LiBe4H5(BH4)4 (P4/nmm) / DFT-r2SCAN / crystal density 0.53 g cm⁻³ / formation energy ΔE_cp relative to the most competing phases 3 meV per atom / cohesive energy of the solid 3.19 eV atom⁻¹
ordered Mg0.25Zn0.75S (R-3m, rhombohedral) / DFT-HSE06 / calculated direct band gap 1.60 eV [measured: Mg0.25Zn0.75S (alloy, P63mc): band gap = 3.95 eV (film, 300 K, optical transmission)]
IrCu2O5 (P-1, triclinic) / DFT-r2SCAN / total magnetic moment per atom 0.00 μB/atom
Ca3Sc2Si3O12 (Ia-3d) / DFT-r2SCAN / modulus of elasticity in shear 81 GPa / elastic modulus (E) 205 GPa
AlLaGeS5 (P21/c, monoclinic) / r2SCAN+rVV10 / enthalpy of formation -1.31 eV atom⁻¹
Al5CrTi2 (P4/mmm, tetragonal) / DFT-PBEsol / crystal density 3.98 g cm⁻³ / formation energy ΔE_cp relative to the most competing phases 24 meV per atom / total density of states (TDOS) at E_F 0.31 per eV per atom
PaCeCaO5F (Cm, monoclinic) / DFT-HSE06 / calculated band gap 3.70 eV
SnGa2Te (R3m, rhombohedral) / r2SCAN+rVV10 / volume per atom 29.7 A^3/atom
IrTiO4 (I-4m2, tetragonal) / DFT-r2SCAN / maximum magnetic moment on an individual atom 0.31 Bohr magnetons / spontaneous magnetization 0.00 T / unsigned degree of spin polarisation at E_F 0.00 % / magnetic energy difference ΔE = E_other − E_FM (lowest-energy other order) -8 meV per magnetic atom
Co4Ni8Zn3Ga (Pm-3m) / PBEsol+DMFT at 600 K with a fixed double counting / smaller of the magnetic-ion shares of the valence and conduction band edge states in DMFT, taken as 0 when no gap exists or a wide band sets it 0.00 % / site-averaged persistent magnetic moment μ_Co in DMFT 1.70 Bohr magnetons
ZrGe7 (Cmcm, orthorhombic) / DFT-r2SCAN (remark: the magnetic order is undecided) / maximum magnetic moment on an individual atom 0.15 Bohr magnetons / spontaneous magnetization 0.00 T / unsigned degree of spin polarisation at E_F 0.00 % / magnetic energy difference ΔE = E_other − E_FM (lowest-energy other order) -3.1 meV per magnetic atom
RuCa2O5 (P21/c, monoclinic) / DFT-r2SCAN / enthalpy of formation -2.16 eV atom⁻¹